Simulation summary

Calculations on Sm4Mn2Sb3O4 [I4/mmm] with r²SCAN (remark: 4f moments left out) yield a largest atomic magnetic moment of 3.94 μ_B, a spontaneous magnetization of 0.00 T, a magnitude of the spin polarization at the Fermi level of 0.0 % and a lowest energy among non-FM spin configurations, referenced to FM of -340 meV per magnetic atom.
Experimentally, RbMnBi (P4/nmm) has an ordered moment of 4.24 μB (for Mn, at 4.2 K, by neutron diffraction, on a powder). Calculations on RbMnBi [P4/nmm, No. 129] with r2SCAN+rVV10 yield a largest atomic magnetic moment of 4.37 μ_B, a spontaneous magnetization of 0.00 T and a lowest energy among non-FM spin configurations, referenced to FM of -221 meV per magnetic atom.
Calculations on Hf<sub>3</sub>V<sub>2</sub>Si<sub>3</sub>C [P6<sub>3</sub>/mcm, No. 193] with r2SCAN+rVV10 (remark: the magnetic order is undecided) yield a largest atomic magnetic moment of 0.48 μ_B, a spontaneous magnetization of 0.00 T, a magnitude of the spin polarization at the Fermi level of 0.0 % and a lowest energy among non-FM spin configurations, referenced to FM of 0.0 meV per magnetic atom.
Calculations on Na<sub>2</sub>CrSe<sub>2</sub> [Ibam, No. 72] with r2SCAN+rVV10 yield a largest atomic magnetic moment of 3.24 μ_B, a spontaneous magnetization of 0.00 T and a lowest energy among non-FM spin configurations, referenced to FM of -98 meV per magnetic atom.
With r²SCAN, we obtain for LaCo<sub>5</sub>P<sub>3</sub> [Cmcm, No. 63] a largest atomic magnetic moment of 0.92 μ_B, a spontaneous magnetization of 0.32 T and a magnitude of the spin polarization at the Fermi level of 32 %.
With r²SCAN, we obtain for Lu<sub>3</sub>Sc<sub>3</sub>Ru<sub>2</sub> [C2, No. 5] a largest atomic magnetic moment of 0.11 μ_B and a magnitude of the spin polarization at the Fermi level of 16 %.
Calculations on Er<sub>2</sub>MgZr [Fm-3m, No. 225] with r²SCAN (remark: 4f moments left out) yield a largest atomic magnetic moment of 1.27 μ_B, a spontaneous magnetization of 0.00 T, a magnitude of the spin polarization at the Fermi level of 0.0 % and a lowest energy among non-FM spin configurations, referenced to FM of -25 meV per magnetic atom.
Calculations on V<sub>3</sub>N<sub>2</sub> [R-3m, No. 166] with r²SCAN yield a largest atomic magnetic moment of 1.13 μ_B, a spontaneous magnetization of 0.00 T, a magnitude of the spin polarization at the Fermi level of 0.0 % and a lowest energy among non-FM spin configurations, referenced to FM of -122 meV per magnetic atom.
Calculations on TbTl [P4/mmm] with r²SCAN (remark: 4f moments left out; the magnetic order is undecided) yield a largest atomic magnetic moment of 0.16 μ_B, a spontaneous magnetization of 0.05 T, a magnitude of the spin polarization at the Fermi level of 28 % and a lowest energy among non-FM spin configurations, referenced to FM of 2 meV per magnetic atom.
Calculations on FeGaN<sub>2</sub> [I-42d, No. 122] with r²SCAN yield a largest atomic magnetic moment of 3.38 μ_B, a spontaneous magnetization of 0.00 T and a lowest energy among non-FM spin configurations, referenced to FM of -552 meV per magnetic atom.
With r2SCAN+U, we obtain for Li<sub>2</sub>Ni<sub>2</sub>TiO<sub>5</sub> [P-1, No. 2] (remark: the magnetic order is undecided) a largest atomic magnetic moment of 1.67 μ_B, a spontaneous magnetization of 0.26 T and a lowest energy among non-FM spin configurations, referenced to FM of -37 meV per magnetic atom.
Calculations on MoMnRh<sub>2</sub> [P4/mmm, No. 123] with r²SCAN yield a largest atomic magnetic moment of 3.90 μ_B, a spontaneous magnetization of 0.00 T, a magnitude of the spin polarization at the Fermi level of 0.0 % and a lowest energy among non-FM spin configurations, referenced to FM of -158 meV per magnetic atom.
In experiments on Mn3GaN (Pm-3m), the ordered moment is 2.34 μB (cubic, for Mn, 4.2 K). With r²SCAN, we obtain for manganese gallium nitride (Mn<sub>3</sub>GaN) [Pm-3m, No. 221] a largest atomic magnetic moment of 3.16 μ_B, a spontaneous magnetization of 0.64 T, a magnitude of the spin polarization at the Fermi level of 13 % and a lowest energy among non-FM spin configurations, referenced to FM of -108 meV per magnetic atom.
Calculations on TaVH<sub>3</sub> [Cmme, No. 67] with r²SCAN yield a largest atomic magnetic moment of 0.89 μ_B, a spontaneous magnetization of 0.00 T, a magnitude of the spin polarization at the Fermi level of 0.0 % and a lowest energy among non-FM spin configurations, referenced to FM of -35 meV per magnetic atom.
With r²SCAN, we obtain for TiTc<sub>2</sub>Ge [Fm-3m, No. 225] a largest atomic magnetic moment of 0.11 μ_B, a spontaneous magnetization of 0.04 T and a magnitude of the spin polarization at the Fermi level of 5 %.
Measurements on LaTiO3 (orthorhombic, Pnma) find an ordered moment of 0.45 μB (for Ti, 10 K). Measurements on LaTiO3 (phase not stated) find a saturation moment per atom of 0.0014 μB (4.2 K, weak ferromagnet). Calculations on cubic lanthanum titanium trioxide with r²SCAN yield a largest atomic magnetic moment of 0.16 μ_B, a spontaneous magnetization of 0.06 T and a magnitude of the spin polarization at the Fermi level of 9 %.
Calculations on TlCrSnS<sub>4</sub> [Pm, No. 6] with r2SCAN+rVV10 yield a largest atomic magnetic moment of 2.75 μ_B, a spontaneous magnetization of 0.00 T and a lowest energy among non-FM spin configurations, referenced to FM of -20 meV per magnetic atom.
Calculations on HgMnF<sub>6</sub> [R-3, No. 148] with r2SCAN+U yield a largest atomic magnetic moment of 2.51 μ_B, a spontaneous magnetization of 0.33 T and a lowest energy among non-FM spin configurations, referenced to FM of 1 meV per magnetic atom.
With r²SCAN, we obtain for Zr<sub>3</sub>Fe<sub>8</sub>In [P-4m2, No. 115] a largest atomic magnetic moment of 2.54 μ_B, a spontaneous magnetization of 1.00 T, a magnitude of the spin polarization at the Fermi level of 7 % and a lowest energy among non-FM spin configurations, referenced to FM of 80 meV per magnetic atom.
Calculations on YMgSn [Pnma] with r²SCAN yield a largest atomic magnetic moment of 0.22 μ_B, a spontaneous magnetization of 0.09 T, a magnitude of the spin polarization at the Fermi level of 1 % and a lowest energy among non-FM spin configurations, referenced to FM of 12 meV per magnetic atom.
Calculations on Ru<sub>2</sub>VSi [Fm-3m, No. 225] with r²SCAN (remark: the magnetic order is undecided) yield a largest atomic magnetic moment of 0.94 μ_B, a spontaneous magnetization of 0.00 T, a magnitude of the spin polarization at the Fermi level of 0.0 % and a lowest energy among non-FM spin configurations, referenced to FM of -3 meV per magnetic atom.
With r²SCAN, we obtain for TiTaZn [I4mm, No. 107] (remark: the magnetic order is undecided) a largest atomic magnetic moment of 0.19 μ_B, a spontaneous magnetization of 0.00 T, a magnitude of the spin polarization at the Fermi level of 0.0 % and a lowest energy among non-FM spin configurations, referenced to FM of -1 meV per magnetic atom.
With r²SCAN, we obtain for LiY2TcH6 [Fm-3m] (remark: the magnetic order is undecided) a largest atomic magnetic moment of 0.26 μ_B, a spontaneous magnetization of 0.00 T, a magnitude of the spin polarization at the Fermi level of 0.0 % and a lowest energy among non-FM spin configurations, referenced to FM of -1.7 meV per magnetic atom.
Calculations on ZnFe<sub>7</sub>O<sub>8</sub> [P2/c, No. 13] with r2SCAN+U yield a largest atomic magnetic moment of 3.44 μ_B, a spontaneous magnetization of 0.29 T and a lowest energy among non-FM spin configurations, referenced to FM of -22 meV per magnetic atom.
With r²SCAN, we obtain for Fe4ZnB4 [P-4m2] a largest atomic magnetic moment of 2.21 μ_B, a spontaneous magnetization of 1.20 T, a magnitude of the spin polarization at the Fermi level of 20 % and a lowest energy among non-FM spin configurations, referenced to FM of 6 meV per magnetic atom.
Calculations on Co<sub>3</sub>Sn<sub>3</sub>H [P-6m2, No. 187] with r²SCAN (remark: the magnetic order is undecided) yield a largest atomic magnetic moment of 0.19 μ_B, a spontaneous magnetization of 0.00 T, a magnitude of the spin polarization at the Fermi level of 0.0 % and a lowest energy among non-FM spin configurations, referenced to FM of -2.2 meV per magnetic atom.
Calculations on NaBaNiGa [Cmcm, No. 63] with r²SCAN (remark: the magnetic order is undecided) yield a largest atomic magnetic moment of 0.23 μ_B, a spontaneous magnetization of 0.02 T, a magnitude of the spin polarization at the Fermi level of 2 % and a lowest energy among non-FM spin configurations, referenced to FM of 0.0 meV per magnetic atom.
Calculations on Ba<sub>2</sub>PtS<sub>3</sub> [Immm, No. 71] with r2SCAN+rVV10 (remark: the magnetic order is undecided) yield a largest atomic magnetic moment of 0.08 μ_B, a spontaneous magnetization of 0.01 T and a lowest energy among non-FM spin configurations, referenced to FM of 2 meV per magnetic atom.
With r²SCAN, we obtain for Mg<sub>2</sub>Ru<sub>2</sub>Ge [P4/mbm, No. 127] (remark: the magnetic order is undecided) a largest atomic magnetic moment of 0.30 μ_B, a spontaneous magnetization of 0.08 T, a magnitude of the spin polarization at the Fermi level of 43 % and a lowest energy among non-FM spin configurations, referenced to FM of 0.0 meV per magnetic atom.
With r2SCAN+rVV10, we obtain for Ti<sub>3</sub>Mo<sub>3</sub>Al<sub>2</sub> [R32, No. 155] a largest atomic magnetic moment of 0.15 μ_B, a spontaneous magnetization of 0.05 T, a magnitude of the spin polarization at the Fermi level of 14 % and a lowest energy among non-FM spin configurations, referenced to FM of 7 meV per magnetic atom.
Calculations on Sc<sub>4</sub>Pt<sub>3</sub> [P4/mmm, No. 123] with r²SCAN (remark: the magnetic order is undecided) yield a largest atomic magnetic moment of 0.07 μ_B, a spontaneous magnetization of 0.04 T, a magnitude of the spin polarization at the Fermi level of 9 % and a lowest energy among non-FM spin configurations, referenced to FM of 1 meV per magnetic atom.
Calculations on WTcRh<sub>2</sub> [P4/mmm, No. 123] with r²SCAN yield a largest atomic magnetic moment of 0.47 μ_B, a spontaneous magnetization of 0.10 T, a magnitude of the spin polarization at the Fermi level of 1 % and a lowest energy among non-FM spin configurations, referenced to FM of 5.6 meV per magnetic atom.